In the lab, Al0.5Ga0.5As (alloy, F-43m) shows a thermal conductivity of 11 W/(m K) (alloy). According to DFT (PBEsol), CuAu-ordered GaAlAs2 in P-4m2 has a lowest zone-center optical phonon frequency (negative if imaginary) of 83.45 1/cm, an average lattice thermal conductivity at 300 K of 37.09 W/(m K), a κ_lat ⊥ c at 300 K of 38.10 W/(m K), a κ_ph ∥ c at 300 K of 35.08 W/(m K) and an average κ_L at 300 K (isotopically pure) of 37.59 W/(m K).
At the DFT (PBEsol) level, Mg5S4Te in I-4m2 (ε_biax = +2% in the (001) plane, all other strains zero) shows a strain energy E_s of 6.684 meV per atom and an average in-plane stress (tensile positive) of 2.106 GPa.
At the DFT (r2SCAN) level, CaNbSbO6 in Cm shows a mean separation ⟨d⟩ between niobium and its 6 closest neighbors of 2.017 angstrom and a mean separation ⟨d⟩ between antimony and its 6 closest neighbors of 2.002 angstrom.
According to rigid-ion Morse (force field), TiSiO4 in F-43m has a bulk modulus K of 109 GPa.
At the DFT (r2SCAN) level, C40 chromium disilicide in P6222 (ε_[0001] = -2.4%, uniaxial) shows a mean lateral strain ε_lat of 0.554 %.
According to DFT (PBEsol), La6AsPSe4 in C2/m has a lowest zone-center optical phonon frequency (negative if imaginary) of 78.73 1/cm.
At the DFT-LDA level, ZrTa2MoSi2 in Cm shows a DOS near E_F (about ±0.2 eV) of 0.627 states/eV per atom.
At the DFT (r2SCAN) level, TiV3Mo2C3 in P3m1 shows a DOS near E_F (about ±0.2 eV) of 0.576 states/eV per atom.
According to SevenNet-0 (machine-learned potential), Nb2RuCu in Cmmm has a lowest zone-center optical phonon frequency (negative if imaginary) of 18.72 1/cm.
According to MACE-MPA-0 (machine-learned potential), CsGaCdBr6 in P312 (at the lattice parameters of CsScCdBr6) (remark: without LO-TO splitting) has a top zone-centre optical mode of 185 1/cm.
According to PET-OMAD-S (machine-learned potential), In2SnS in I-42d (remark: without LO-TO splitting) has a top zone-centre optical mode of 225 1/cm.
According to PET-OMat-S (machine-learned potential), ScTiW in Imma has an arithmetic mean of the Voigt and Reuss shear moduli of 27.79 GPa, an E_Hill of 76.59 GPa, a Poisson's ratio (Voigt–Reuss–Hill average) of 0.378, a polycrystalline longitudinal elastic wave velocity v_l of 4.220 km/s, a transverse sound velocity v_t of the polycrystalline aggregate of 1.868 km/s and an elastic-constant Debye temperature T_D of 234.3 K.
At the DFT (r2SCAN) level, Hf3TiN4 in I4/mmm shows a formation energy from the elements of -1.9 eV/atom.
As measured, LuTaO4 (P2/c) has a volume of 11.92 Å³/atom (diffraction). According to HSEsol, lutetium orthotantalate in Cmc21 has an atomic volume of 13 Å³ per atom.
According to DFT (PBEsol), SrLi2SiTe4 in I-42m (ε_biax = +2.4% in the (001) plane, all other strains zero) has a computed bandgap of 0.5 eV.
According to HISS+SOC, Pb3GeO8 in R-3 (remark: doubtful: the cell and its end members may not have kept one structure) has a formation energy referenced to the Pa-3 phases of PbO2 and GeO2 of 13.61 meV per atom.
According to evGW0@r2SCAN, NaGeSb in P63mc (ε_biax = +2% in the (0001) plane, all other strains zero) has a computed bandgap of 0.4 eV.
At the LDA+SOC level, GaAlS3 in Cc (ε_[001] = +1.5%, uniaxial) shows a computed lowest direct bandgap of 2.013 eV.
According to hybrid DFT (HSE06), MgCdS2 in R3m (+1% uniaxial strain along [0001], other dimensions held) has a computed lowest direct bandgap of 2.918 eV.
At the PBEsol+DMFT level, TaWMo2N4 in P-3m1 (at 3 GPa) shows a largest paramagnetic-state d-shell local moment at long times of 0.055 μ_B, a largest instantaneous d-electron local moment of 1.674 μ_B and a quasiparticle mass enhancement factor m*/m_b of 1.048.
According to DFT (r2SCAN), NiPdZn2As2 in P-4m2 has a lowest zone-center optical phonon frequency (negative if imaginary) of 66.93 1/cm.
At the DFT (r2SCAN) level, La2InGa3Al4 in Amm2 (ε_[001] = -0.8%, uniaxial) shows a distance from In to its farthest first-shell neighbor of 2.753 angstrom and a mean lateral strain ε_lat of 0.293 %.
When AgPO3 (P21/c) is measured, the volume is 13.11 Å³/atom (diffraction). At the DFT-LDA level, silver(I) metaphosphate in C2/m shows an atomic volume of 10 Å³ per atom.
At the DFT (PBEsol) level, YIrInGa4 in P4/mmm shows an elastic modulus C33 of 171.9 GPa, an elastic modulus C44 of 44.45 GPa, a Poisson's ratio (Voigt–Reuss–Hill average) of 0.293, a polycrystalline longitudinal elastic wave velocity v_l of 4.377 km/s, a transverse sound velocity v_t of the polycrystalline aggregate of 2.369 km/s and an elastic-constant Debye temperature T_D of 296.9 K.
At the DFT (PBEsol) level, Ag5In in C2/m (remark: without LO-TO splitting) shows a top zone-centre optical mode of 169 1/cm.
At the DFT (PBEsol) level, BaRuAsO6 in P312 (remark: not the ground state; without LO-TO splitting) shows a top zone-centre optical mode of 685 1/cm.
At the DFT-LDA level, mercury oxide in P3221 (uniaxial ε_[0001] = +2.4%, ε_⊥ = 0) shows a computed lowest direct bandgap of 1.310 eV.
According to HSE12, ThOsH6 in R-3m (+3% biaxial strain in the (10-10) plane, other dimensions held) has a computed bandgap of 3.5 eV.
In the lab, NaNb3O8 (Pmmn) shows a volume of 14.05 Å³/atom (diffraction). According to DFT (r2SCAN), NaNb3O8 in C2/c has an atomic volume of 12 Å³ per atom.
According to vdW-DF, SrPbFeBiO6 in F-43m (at the lattice parameters of SrPbFeNbO6) has a computed bandgap of 0.0 eV.
At the DFT (r2SCAN) level, Si4GeSn3 in R3m shows an a of 4.143 angstrom, a lattice constant c of 41.27 angstrom, a mass density of 4.393 g/cc, an average nearest-neighbor distance ⟨d_NN⟩ of 2.497 angstrom, a distance from tin to the closest atom in its first coordination shell of 2.563 angstrom and a distance from Sn to its farthest first-shell neighbor of 2.714 angstrom.
According to DFT (PBEsol), Au2PdIn in I-4m2 has a DOS near E_F (about ±0.2 eV) of 0.388 states/eV per atom, an arithmetic mean of the Voigt and Reuss shear moduli of 27.62 GPa, an E_Hill of 78.21 GPa, an elastic modulus C11 of 176.4 GPa, an elastic modulus C12 of 147.2 GPa and an elastic modulus C13 of 143.1 GPa.